Calculations on the niobium tantalum nitride Nb₄TaN₅ [No. 166] with DFT (PBE) yield an atomic volume of 10.8 Å³/atom.

With DFT (r2SCAN), we obtain for Ru3SiGe4 [P3m1] (-2.25% biaxial strain in the (0001) plane) a lattice constant a of 3.810 Å, a unit-cell parameter c of 10.98 Å, a theoretical density of 7.480 g cm⁻³, an average nearest-neighbour interatomic distance of 2.407 Å, a min. Si–1NN distance of 2.363 Å and a longest Si bond length in the first coordination shell of 2.570 Å.

With vdW-DF, we obtain for the niobium tungsten telluride NbWTe₄ [No. 187] an electronic density of states near the Fermi level (within about 0.2 eV) of 0.557 states/eV per atom, a GH of 19.64 GPa, a VRH Young's modulus of 49.11 GPa, an elastic modulus C11 of 100.3 GPa, an elastic modulus C12 of 30.68 GPa and an elastic modulus C13 of 12.53 GPa.

As measured, FePd (P4/mmm) has an ordered moment of 2.9 μB (for Fe, neutron diffraction). Calculations on intermetallic FePd [No. 221] with DFT (PBE) (remark: not the ground state) yield an electronic density of states near the Fermi level (within about 0.2 eV) of 1.426 states/eV per atom, a Fermi-surface average of vF of 2.813 10⁵ m/s, a spin polarization near the Fermi level of -82.25 %, a largest single-site spin moment (m_max) of 3.124 Bohr magnetons and a total energy with respect to the CuPt structure type of 47.20 meV per atom.

With WC, we obtain for GeSn₃O₈ [No. 10] a theoretical smallest direct gap of 0.936 eV.

Calculations on CaMnSO2 [P4/mmm] (at 4 GPa) with DFT (PBE) yield a total magnetic moment per atom of 0.00 μB per atom.

With SevenNet-l3i5 (machine-learned potential), we obtain for the molybdenum tungsten oxide MoWO₅ [No. 38] a bulk modulus B of 173 GPa.

With DFT (PBEsol), we obtain for a sheet of CdSe an EA of 4.70 eV.

With DFT (PBEsol), we obtain for NiVGeSi [No. 6] a theoretical density of 6.482 g cm⁻³, an average nearest-neighbour interatomic distance of 2.350 Å, a lattice constant a of 5.544 Å, a b lattice parameter of 3.216 Å, a unit-cell parameter c of 6.044 Å and a conventional unit cell angle β of 90.38 degrees.

Calculations on Ti₂S₃Te [No. 156] (+2% (0001) biaxial strain, out-of-plane dimension fixed) with PBE+D3(BJ) yield an average nearest-neighbour interatomic distance of 2.498 Å, a min. S–1NN distance of 2.382 Å and a longest S bond length in the first coordination shell of 2.475 Å.

With BLYP, we obtain for the scandium gallium nitride ScGaN₂ [No. 156] (-2% (112̄0) biaxial strain) an atomic volume of 13.4 Å³/atom.

Calculations on Zn₂SSe [No. 156] (-4.5% (0001) biaxial strain, out-of-plane dimension fixed) with PBE+D3 yield a directionally averaged hole effective mass (harmonic mean) of 0.335 m₀.

Calculations on Pb6MgSe7 [R-3m] with MACE-MPA-0 (machine-learned potential) yield a GH of 21.38 GPa, a VRH Young's modulus of 55.53 GPa, an elastic modulus C11 of 69.22 GPa, an elastic modulus C12 of 30.29 GPa, an elastic modulus C13 of 36.23 GPa and an elastic modulus C33 of 69.74 GPa.

In experiments on FePt (P4/mmm), the volume is 13.70 Å³/atom (diffraction). Calculations on L10 FePt with DFT (PBE) yield an atomic volume of 14.0 Å³/atom.

Calculations on intermetallic ErV₄Cr₄Fe₄ [No. 139] with DFT (PBE) yield a formation energy of 0.00 eV atom⁻¹.

With DFT (r2SCAN), we obtain for CaNa₄CS [No. 187] a theoretical energy band gap of 0.00 eV.

With PET-MAD-S 1.6 (machine-learned potential), we obtain for B4Al2P5As [Pmm2] a bulk modulus B of 121 GPa.

Calculations on rutile TiO2 [P42/mnm] (-1.5% biaxial strain in the (001) plane) with DFT (PBEsol) yield a perpendicular strain ε⊥ along the (001) normal of 1.060 %.

Measurements on GaN (P63mc) find a formation enthalpy of -37.7 kcal/mol (N2 equilibrium pressure). Calculations on the gallium nitride GaN [No. 194] with DFT (PBEsol) yield a formation energy of -0.05 eV atom⁻¹.

Calculations on Bi₄AsO₄Br [No. 12] (-3% strain applied along the [100] axis) with DFT (PBE) yield a lattice constant a of 12.54 Å, a b lattice parameter of 3.956 Å, a unit-cell parameter c of 8.189 Å, a theoretical density of 8.877 g cm⁻³, an average nearest-neighbour interatomic distance of 2.431 Å and a min. Br–1NN distance of 3.322 Å.

Calculations on Ga₄CdAs₄S [No. 160] with DFT (r2SCAN) yield a theoretical energy band gap of 0.85 eV.

With DFT (PBEsol), we obtain for intermetallic MgLu₂Ta [No. 225] a theoretical density of 10.36 g cm⁻³, an average nearest-neighbour interatomic distance of 3.068 Å, a lattice constant a of 7.086 Å and a mean distance d_avg of the 8 nearest atoms from the Ta site of 3.068 Å.

Calculations on intermetallic TiNi [No. 129] with vdW-DF2 yield a total DOS at the Fermi energy of 1.061 states/eV per atom and a Fermi-surface average of vF of 2.172 10⁵ m/s.

Calculations on a sheet of Hf2ZrS6 (-1% biaxial strain in its plane) with rev-vdW-DF2 (remark: doubtful) yield a me* of 0.42 m₀.

With DFT-LDA, we obtain for Sn₃HfS₂Se₆ [No. 156] a me* of 0.49 m₀.

Experimentally, CuSe (α, P63/mmc) has a formation enthalpy of -39.5 kJ/mol (298.15 K, direct synthesis calorimetry). Calculations on CuSe [Fm-3m] with DFT-LDA (remark: doubtful: it includes the strain energy of another functional's geometry) yield a formation energy of -0.07 eV atom⁻¹.

As measured, WO3 (P21/c) has a volume of 13.22 Å³/atom (diffraction). Calculations on the tungsten oxide WO₃ [No. 204] with PET-OMAD-S (machine-learned potential) yield an atomic volume of 13.8 Å³/atom.

With RPBE, we obtain for a two-dimensional (2D) nanosheet of BN an ionization potential of 5.83 eV.

With rev-vdW-DF2, we obtain for MoWP₂I₂ [No. 187] a formation energy of 0.17 eV atom⁻¹.

With RPBE, we obtain for a sheet of Bi2As2SeTe2S3 (remark: doubtful) an ionization potential of 5.36 eV.

With PBE0@PBE, we obtain for the indium gallium aluminum oxide In₂GaAlO₆ [No. 187] a theoretical smallest direct gap of 4.175 eV.

With LAK, we obtain for the rubidium aluminum oxide RbAlO₂ [No. 227] a Poisson's ratio νH in the Hill approximation of 0.299, a longitudinal sound velocity vl (polycrystalline) of 6.722 km s⁻¹, an aggregate shear-wave velocity VS of 3.601 km s⁻¹ and a Debye temperature ΘD from the average sound velocity of 473.0 K.